First-principles data

Within r²SCAN, Sr$_2$BiInO$_6$ (P2$_1$/c, monoclinic) is found to have a volume per atom of 14.2 Å³/atom.
Within r²SCAN, Pd5In2Sb (I4/mmm) is found to have a volume per atom of 17.0 Å³/atom.
Within r²SCAN, EuRh$_3$C (Pm-3m, cubic) is found to have a volume per atom of 14.7 Å³/atom.
Within r2SCAN+rVV10, C$_{17}$H$_{11}$ClO$_2$ (P2$_1$, monoclinic) is found to have a volume per atom of 10.3 Å³/atom.
Within r²SCAN, CdPtUO$_6$ (P-31c, trigonal) is found to have a volume per atom of 13.4 Å³/atom.
LuZn$_3$P$_3$ (P6$_3$/mmc, hexagonal) was studied in r²SCAN, where its volume per atom equals 18.9 Å³/atom.
Sr6AsN2Cl3 (C2/m) was studied in r2SCAN+rVV10, where its volume per atom equals 25.3 Å³/atom.
Rb4Pu3O10 (P21/c) was studied in r2SCAN+U, where its volume per atom equals 17.3 Å³/atom.
TlAgHg$_2$Cl$_6$ (C2/c, monoclinic) was studied in r2SCAN+rVV10, where its volume per atom equals 27.1 Å³/atom.
KMn(HSO$_4$)(SO$_4$)·2H$_2$O (P1, triclinic) was studied in r2SCAN+U, where its volume per atom equals 11.3 Å³/atom.
Y$_2$SnS$_4$ (Fd-3m, cubic) was studied in r2SCAN+rVV10, where its volume per atom equals 27.1 Å³/atom.
Pt$_2$B (Fddd, orthorhombic) was studied in r²SCAN, where its volume per atom equals 13.1 Å³/atom.
Within r²SCAN, Pb$_2$InAlS$_5$ (Cmc2$_1$, orthorhombic) is found to have a volume per atom of 23.5 Å³/atom.
Ni15GaSi4 (P4/mmm) was studied in r²SCAN, where its volume per atom equals 10.5 Å³/atom.
CaAg$_8$Zn$_2$ (C2/m, monoclinic) was studied in r²SCAN, where its volume per atom equals 17.7 Å³/atom.
Sc$_2$VPd$_9$ (P4/mmm, tetragonal) was studied in r²SCAN, where its volume per atom equals 15.3 Å³/atom.
Mg$_5$PdIn$_4$ (P4/mmm, tetragonal) was studied in r²SCAN, where its volume per atom equals 21.2 Å³/atom.
Within r2SCAN+U, Ac$_3$Cu$_2$CoO$_9$ (P-3m1, trigonal) is found to have a volume per atom of 12.0 Å³/atom.
Li10AuN3 (P-6m2) was studied in r²SCAN, where its volume per atom equals 12.6 Å³/atom.
RbGeVTe3 (P21/m) was studied in r2SCAN+rVV10, where its volume per atom equals 31.6 Å³/atom.
In experiments on Pb6B10O21 (P-1), the volume is 12.25 Å³/atom (diffraction). Pb6B10O21 (P-1) was studied in r²SCAN, where its volume per atom equals 12.4 Å³/atom.
Mg$_{14}$ZnCoO$_{16}$ (Pmmm, orthorhombic) was studied in r2SCAN+U, where its volume per atom equals 9.3 Å³/atom.
Within r²SCAN, AgRhSe$_4$ (P2/m, monoclinic) is found to have a volume per atom of 21.9 Å³/atom.
Within r2SCAN+rVV10, K$_3$MnS$_3$ (P2$_1$/c, monoclinic) is found to have a volume per atom of 27.0 Å³/atom.
Within r²SCAN, Cr$_2$Ni$_6$Pt (C2/m, monoclinic) is found to have a volume per atom of 11.5 Å³/atom.
Ca$_2$Ni$_2$Sn (Immm, orthorhombic) was studied in r²SCAN, where its volume per atom equals 20.6 Å³/atom.
Within r²SCAN, Y$_4$Pd$_3$ (R-3m, rhombohedral) is found to have a volume per atom of 24.0 Å³/atom.
Within r²SCAN, Y$_2$Pd$_2$In (Cmmm, orthorhombic) is found to have a volume per atom of 22.5 Å³/atom.
Within r²SCAN, La$_2$Mg$_{16}$In (R3m, rhombohedral) is found to have a volume per atom of 24.6 Å³/atom.
In the lab, K3Eu(PO4)2 (P21/m) shows a volume of 14.08 Å³/atom (diffraction). K$_3$Eu(PO$_4$)$_2$ (P2$_1$/m, monoclinic) was studied in r²SCAN, where its volume per atom equals 14.2 Å³/atom.
Hf$_2$Au$_2$Al (Cmmm, orthorhombic) was studied in r²SCAN, where its volume per atom equals 18.6 Å³/atom.
NaNiCo$_3$O$_8$ (C2/m, monoclinic) was studied in r2SCAN+U, where its volume per atom equals 11.7 Å³/atom.